Simulation summary

cubic BaF2, neutral Ba self-interstitial (Ba(i)), 24-atom supercell by HSE06 hybrid DFT → theoretical widest gap in the density of states around E_F 7.299 eV, theoretical electronic gap between occupied and empty levels 1.074 eV; vs experiment: undoped BaF2 (Fm-3m): band gap 10.5 eV
Li3NbO4 (I-43m), Zn substituting for Li, 1 in 12 by HISS → theoretical widest gap in the density of states around E_F 3.257 eV, theoretical electronic gap between occupied and empty levels 2.331 eV, total spin magnetic moment of the cell 1 Bohr magnetons, max. atomic spin moment m_s 0.494 Bohr magnetons
Ba2GeP2 (P2_1/c, monoclinic), Sn incorporated on the Ge sublattice (Sn(Ge)), sublattice concentration 1/8 by evGW0@r2SCAN → theoretical widest gap in the density of states around E_F 1.171 eV, theoretical electronic gap between occupied and empty levels 1.171 eV
intermetallic ZrAuIn (F-43m, cubic), Tl incorporated on the In sublattice (Tl(In)), sublattice concentration 1/8 by MGGAC → theoretical widest gap in the density of states around E_F 0.383 eV, theoretical electronic gap between occupied and empty levels 0.383 eV
hexagonal Ga2S3, Na incorporated on the Ga sublattice (Na(Ga)) (site 2 of 2), sublattice concentration 1/12 by HSE06 hybrid DFT → theoretical widest gap in the density of states around E_F 2.762 eV, theoretical electronic gap between occupied and empty levels 2.762 eV; vs experiment: undoped Ga2S3 (Cc): band gap 2.8 eV
CaIrO3-type MgGeO3 by HSE06 hybrid DFT → theoretical widest gap in the density of states around E_F 4.593 eV, theoretical electronic gap between occupied and empty levels 4.593 eV; vs experiment: MgGeO3 (Pbca): optical gap 5.68 eV (polycrystal, 295 K, diffuse reflectance)
ordered Sc0.875In0.125N (Pmmm, orthorhombic), neutral vacant N site (Va(N)) (site 5 of 5), 32-atom supercell by HSE06 hybrid DFT → theoretical widest gap in the density of states around E_F 0.575 eV, theoretical electronic gap between occupied and empty levels 0.000 eV
ordered MoS0.25Se0.25Te1.5 (P1, triclinic), Sc incorporated on the Mo sublattice (Sc(Mo)) (site 2 of 4), sublattice concentration 1/16 by HSE06 hybrid DFT → theoretical widest gap in the density of states around E_F 0.267 eV, theoretical electronic gap between occupied and empty levels 0.267 eV, total spin magnetic moment of the cell 1 Bohr magnetons, max. atomic spin moment m_s 0.519 Bohr magnetons
LaTaN2O (Fmm2) by HSE06 hybrid DFT → theoretical widest gap in the density of states around E_F 1.837 eV, theoretical electronic gap between occupied and empty levels 1.837 eV; vs experiment: LaTaN2O (C2/m): band gap 1.99 eV (powder, diffuse reflectance)
Si4CGe3 (Pmm2, orthorhombic), neutral vacant Ge site (Va(Ge)) (site 1 of 2), 32-atom supercell by HSE06 hybrid DFT → theoretical widest gap in the density of states around E_F 0.338 eV, theoretical electronic gap between occupied and empty levels 0.338 eV
CsO3Br (R3m, rhombohedral), S incorporated on the Br sublattice (S(Br)), sublattice concentration 1/9 by HSE06 hybrid DFT → theoretical widest gap in the density of states around E_F 3.015 eV, theoretical electronic gap between occupied and empty levels 3.015 eV, total spin magnetic moment of the cell 1 Bohr magnetons, max. atomic spin moment m_s 0.139 Bohr magnetons
Sc5Al3N8 (R-3m), As substituting for N (site 3 of 4), 3.12% As by HSE06 hybrid DFT → theoretical widest gap in the density of states around E_F 0.746 eV, theoretical electronic gap between occupied and empty levels 0.746 eV
PtN2 (Pa-3), Cr substituting for Pt, 1 in 8 by HSE06 hybrid DFT (remark: doubtful: the moment doesn't fit the electron count, so bands are partly filled on this k-mesh) → theoretical widest gap in the density of states around E_F 1.600 eV, theoretical electronic gap between occupied and empty levels 0.000 eV, total spin magnetic moment of the cell 3.5 Bohr magnetons, max. atomic spin moment m_s 2.927 Bohr magnetons
magnesium cadmium zinc sulfide (Mg3CdZn2S6) (R3m, rhombohedral), Cl incorporated on the S sublattice (Cl(S)) (site 5 of 6), sublattice concentration 1/18 by HSE06 hybrid DFT (remark: doubtful: the run may have ended in a false, metastable or unconverged electronic or spin state) → theoretical widest gap in the density of states around E_F 2.566 eV
AgIn5S4Se4 (P-42m, tetragonal), neutral vacant In site (Va(In)) (next to 4 S), 28-atom supercell by DFT-LDA → theoretical widest gap in the density of states around E_F 0.699 eV, theoretical electronic gap between occupied and empty levels 0.000 eV
Ba2MgAs2 (Ibam) by HSE06 hybrid DFT → theoretical widest gap in the density of states around E_F 1.305 eV, theoretical electronic gap between occupied and empty levels 1.305 eV